Calculated properties

| formula | space group | system | experiment | theory | E_form [eV per atom] |
|---|---|---|---|---|---|
| chalcopyrite GaLiTe₂ | - | - | - | BEEF-vdW | -0.6 |
| MnWO4 | P2/c | - | formation enthalpy = -1305 kJ/mol (monoclinic, 298 K) | rVV10 | -2.1 |
| ZnY₂BaO₅ | Pnma, no. 62 | - | - | BLYP | -3.0 |
| In₂Li₂GeS₆ | Cc, no. 9 | - | - | revPBE+D3 | -0.8 |
| Ag2GeS3 | Cmc21 | - | formation enthalpy = -198 kJ/mol (298 K, EMF) | PBE+D3 | -0.2 |
| SnBaS₂ | P2₁/c, no. 14 | - | - | SCAN | -1.5 |
| B2 CuSc | Pm-3m, no. 221 | - | - | revPBE+D3 | -0.3 |
| skutterudite CoAs3 | Im-3 | - | - | PBE0 | -0.3 |
| wurtz-stannite GaCd₂AgS₄ | - | - | - | optB86b-vdW | -0.6 |
| perovskite MnRbF₃ | Pm-3m, no. 221 | - | - | PBE0 | -3.0 |
| B2 RuTi | - | - | formation enthalpy = -154 kJ/mol (by calorimetry) | SCAN | -0.9 |
| Cs2Ag2TiS4 | P42/mcm | - | - | GGA-PBEsol | -1.0 |
| C15 V₂Ta | Fd-3m, no. 227 | - | - | r2SCAN+rVV10 | -0.1 |
| bixbyite Y₂O₃ | - | - | formation enthalpy = -1906.7 kJ/mol | PBE0 | -3.7 |
| CuBaSF | P4/nmm, no. 129 | - | - | PBE+D3 | -2.1 |
| monoclinic GaTe | C2/m, no. 12 | - | formation enthalpy = -78.8 kJ/mol (298 K, calorimetry) | SCAN | -0.4 |
| SnZr₂C MAX phase | - | - | - | rVV10 | -0.7 |
| half-Heusler SnNiZr | - | - | - | BEEF-vdW, with its ensemble's spread | -0.6 |
| SnCaO₃ | Pnma, no. 62 | - | - | optB88-vdW | -2.5 |
| GdRh2 | Fd-3m | on the r2SCAN structure | formation enthalpy = -196.2 kJ/mol (powder, direct synthesis calorimetry) | RPA | -0.7 |
| CeN | Fm-3m | - | formation enthalpy = -340.2 kJ/mol (oxide-melt drop solution calorimetry) | rVV10 | -1.6 |
| Laves phase Bi₂Cs | - | - | - | HSEsol | -0.3 |
| L10 FePt | P4/mmm | - | formation enthalpy = -45.9 kJ/mol (give or take 0.02) | HSEsol | -0.5 |
| L21 AlHfNi₂ | - | - | formation enthalpy = -232.8 kJ/mol (high-temperature direct synthesis calorimetry) | optB86b-vdW | -0.6 |
| mixed-valence perovskite AuCsBr₃ | - | - | - | revPBE+D3 | -0.9 |
| BeI2 | I41/acd | - | BeI2 (phase not stated): formation enthalpy = -192.5 kJ/mol, or -0.665 eV/atom (298.15 K) | vdW-DF-cx | -0.6 |
| CuDyGe | P6₃mc, no. 186 | - | - | GGA-PBE | -0.7 |
| zinc-blende ZnS | F-43m | on the r2SCAN structure | formation enthalpy = -206 kJ/mol (298 K, thermochemical tables) | RPA | -1.0 |
| Th3Si2 | P4/mbm | - | formation enthalpy = -279.6 kJ/mol (298 K) | OFR2 | -0.7 |
| brannerite-type V₂MgO₆ | C2/m, no. 12 | - | formation enthalpy = -526.19 kcal/mol (298 K) | optB88-vdW | -2.7 |
| LaOs2 | P63/mmc | - | - | revPBE+D3 | 0.0 |
| cotunnite-type SrH₂ | Pnma, no. 62 | - | formation enthalpy = -42.3 kcal/mol (distorted PbCl2 type) | revPBE | -0.5 |